Simulation summary

[r2SCAN+D3(BJ)] Bi₄CaO₈Sr [Cm]: mean electron mass = 0.46 m_e
[LDA] Hf₂MoO₈Zr [P-42m]: mean electron mass = 1.74 m_e
[SG4] LiAg2TaSe4 [I-4] (remark: doubtful): mean electron mass = 0.79 m_e
[r²SCAN] GaB4As3PSb [P1], at 3 GPa (remark: doubtful): mean electron mass = 0.30 m_e
[HLE16] Cs₃O₄Sb [Imm2]: mean electron mass = 0.87 m_e
[PBEsol] Ba₂CdO₃ [Pnma]: mean electron mass = 0.36 m_e
[rMS-RPBEl] Pb₂SeTe, 2D sheet (remark: doubtful): mean electron mass = 0.16 m_e
[PBEsol] PbTe₄Zn₃ [R3m]: mean electron mass = 0.46 m_e
[r2SCAN+rVV10] NiO₈Pt₃ [P-3m1], +1.5% equibiaxial strain in (0001): mean electron mass = 2.00 m_e
[LAK] Al₅B₂N₈Sc [P3m1]: mean electron mass = 0.93 m_e
[r²SCAN] 15R-zinc sulfide [R3m], shear strain of +0.75% between the [1-100] and [11-20] directions: mean electron mass = 0.20 m_e; vs observed: unstrained ZnS (F-43m): electron mass = 0.2 m_e (infrared cyclotron resonance in pulsed fields)
[HSE06+D3] C28H12F4N4O2S2 [P-1] (remark: doubtful): mean electron mass = 2.33 m_e
[TASK] AuBr₄Cl₂Cs₂Cu [I4/mmm], -2% uniaxial strain parallel to [100]: mean electron mass = 0.36 m_e
[r²SCAN] Cs₃F₆Rh [R-3] (remark: doubtful): mean electron mass = 2.22 m_e
[HSE06] BaGeLi₂SSe₃ [P1]: mean electron mass = 0.39 m_e
[PBEsol] As₂CdMg₂O₈ [P-1], with the lattice vectors of Mg₂CuAs₂O₈ (remark: doubtful): mean electron mass = 0.37 m_e
[LDA] Cd₂MgTe₃ [Cc]: mean electron mass = 0.09 m_e
[PBEsol] PbSe₃SnZn [P3m1] (remark: doubtful: the gap is so narrow that the bands may be inverted): mean electron mass = 0.43 m_e
[LAK] C₅Si₄Ti [R3m]: mean electron mass = 0.52 m_e
[r²SCAN] Al₃BInN₅ [R3m]: mean electron mass = 0.37 m_e
[r²SCAN] O₆ScTaZr [P4₂nm], shear strain of +2.25% between the [001] and [110] directions (remark: doubtful): mean electron mass = 1.49 m_e
[SCC-DFTB+LJ (tight binding)] n-butane (C₄H₁₀), P = 4 GPa (remark: doubtful): mean electron mass = 0.97 m_e
[PBEsol] BaBr₆Te [C2/m]: mean electron mass = 0.27 m_e
[HSE06] BeHg3S4 [P-43m], +2.4% biaxial strain in the (001) plane, other dimensions held: mean electron mass = 0.13 m_e